DFT results

Q: What does MACE-MPA-0 (machine-learned potential) give for L12 GaNi$_3$?
A: The cell volume per atom is 11.5 Å³/atom.

Q: What does DFT (PBEsol) give for ZnBi2SnO6 (R3) (+0.5% uniaxial strain along [11-20])?
A: The cell volume per atom is 13.4 Å³/atom.

Q: What does DFT (PBEsol) give for β-pyrochlore CsO$_6$W$_2$ (under biaxial strain of -2% in the (001) plane)?
A: The cell volume per atom is 14.9 Å³/atom.

Task: estimate the rigid-ion Morse (force field) result for orthorhombic Ge$_2$O$_6$Sn (C222).
Answer: cell volume per atom 19.2 Å³/atom

Task: estimate the r2SCAN+D4 result for GaBN2 (P-4m2).
Answer: cell volume per atom 8.4 Å³/atom

As measured, SnSe (Fm-3m) has a volume of 27.27 Å³/atom (diffraction).
Q: What does rev-vdW-DF2 give for beta-SnSe (Cmcm)?
A: The cell volume per atom is 26.8 Å³/atom.

Task: estimate the PET-OMat-S (machine-learned potential) result for HfTi6C7 (R-3m) (-3% biaxial strain in the (0001) plane).
Answer: cell volume per atom 10.1 Å³/atom

Q: What does DFT (r2SCAN) give for trigonal Fe$_2$Mn (P$\bar{3}$m1)?
A: The cell volume per atom is 10.1 Å³/atom.

Task: estimate the DFT (PBE) result for orthorhombic MoO$_6$W (Pmma).
Answer: cell volume per atom 14.4 Å³/atom

Task: estimate the PET-OMAD-S (machine-learned potential) result for orthorhombic BiBr$_4$Tl (Cmmm).
Answer: cell volume per atom 38.9 Å³/atom

Task: estimate the PET-OMAD-S (machine-learned potential) result for orthorhombic CGe$_3$Si$_3$Sn (Pmm2).
Answer: cell volume per atom 19.6 Å³/atom

Q: What does GFN1-xTB (tight binding) give for Sn2GeSi (R3m)?
A: The cell volume per atom is 27.9 Å³/atom.

Task: estimate the DFT (r2SCAN) result for monoclinic Si$_4$Ti$_3$Zr (P2$_1$/m).
Answer: cell volume per atom 15.5 Å³/atom

Q: What does SevenNet-l3i5 (machine-learned potential) give for Hf4PdCd (C2/m) (-2% uniaxial strain along [010])?
A: The cell volume per atom is 20.7 Å³/atom.

Task: estimate the DFT (LDA) result for hexagonal O$_3$ScY (P6$_3$/mmc).
Answer: cell volume per atom 12.8 Å³/atom

Task: estimate the SevenNet-l3i5 (machine-learned potential) result for monoclinic KMnS$_2$ (C2/c) (-0.8% [100] uniaxial strain).
Answer: cell volume per atom 23.9 Å³/atom

Task: estimate the SevenNet-0 (machine-learned potential) result for tetragonal AsPTe$_2$Th$_2$ (P$\bar{4}$m2).
Answer: cell volume per atom 27.0 Å³/atom

Task: estimate the DFT (r2SCAN) result for monoclinic IrNi$_3$Si$_4$ (Pm) (under biaxial strain of -0.75% in the (010) plane).
Answer: cell volume per atom 12.5 Å³/atom

Q: What does PET-OMat-S (machine-learned potential) give for rhombohedral Al$_4$CoNi$_2$Ru (R$\bar{3}$m)?
A: The cell volume per atom is 12.3 Å³/atom.

Q: What does EAM (force field) give for rhombohedral Mo$_4$TaW$_2$Zr (R$\bar{3}$m)?
A: The cell volume per atom is 16.6 Å³/atom.

Task: estimate the PBE+D3(BJ) result for CuAlF4 (Cmmm) (at 0.5 GPa).
Answer: cell volume per atom 12.0 Å³/atom

Q: What does DFT (PBE) give for hexagonal InLi$_3$Na$_8$Pb$_4$ (P$\bar{6}$m2)?
A: The cell volume per atom is 29.8 Å³/atom.

Q: What does rigid-ion Morse (force field) give for SnSiO4 (P2) (+2% biaxial strain in the (001) plane)?
A: The cell volume per atom is 16.7 Å³/atom.

In the lab, Au (Fm-3m) shows a volume of 16.88 Å³/atom (293 K, diffraction).
Q: What does PET-OMat-S (machine-learned potential) give for Au?
A: The cell volume per atom is 17.9 Å³/atom.